Calculated properties

## Ce2Co5P3 [P4mm]
DFT-r2SCAN results
average volume per atom: 14.4 Å³ per atom

## ScCrF6 [R32]
r²SCAN+U results
density: 3.33 g/cm^3
formation energy with respect to competing phases: 5 meV/atom

## CaNb3O6 [Immm]
DFT-r2SCAN results
occupied O p-band center: -6.00 eV

## Cd2GdHg [Cmcm]
DFT-r2SCAN results
density: 10.23 g/cm^3
formation energy with respect to competing phases: 9 meV/atom
cohesive energy of the solid: 2.01 eV per atom
electronic density of states at the Fermi level N(E_F): 0.47 per eV per atom

## potassium aluminate [I-42d]
an optimally tuned hybrid results
calculated E_g: 7.69 eV

## Cd2Sr [Imma]
DFT-r2SCAN results
E_f: -0.38 eV per atom

## 1T-tantalum diselenide
rev-vdW-DF2 results
average volume per atom: 21.8 Å³ per atom
experiment: TaSe2 (P63/mmc): volume = 21.58 Å³/atom (diffraction)

## Br2GaGeI3 [P-1]
r²SCAN+D4 results
magnitude of the lattice energy: 203.1 kJ mol⁻¹

## potassium arsenite [Pbcm]
r²SCAN+rVV10 results
average volume per atom: 17.3 Å³ per atom
experiment: volume = 18.03 Å³/atom (diffraction)

## BeH3K [R3m]
DFT-r2SCAN results
E_f: -0.17 eV per atom

## SrUO4 [R-3m]
DFT-PBE results
net spin moment: 0.00 μB/atom

## YMnRh2 [Fm-3m]
DFT-r2SCAN results
net spin moment: 1.17 μB/atom

## BaGdH6Rb [P-62m]
DFT-r2SCAN results
net spin moment: 0.00 μB/atom

## BrFe3Se4 [Pmn21]
r²SCAN+rVV10 results
largest local moment: 3.12 Bohr magnetons
net magnetization: 0.57 T

## BaCs2Ge4 [R3m]
DFT-r2SCAN results
calculated E_g: 1.57 eV

## CuKS [P4/nmm]
r²SCAN+rVV10 results
density: 3.76 g/cm^3
formation energy with respect to competing phases: 100 meV/atom
cohesive energy of the solid: 3.47 eV per atom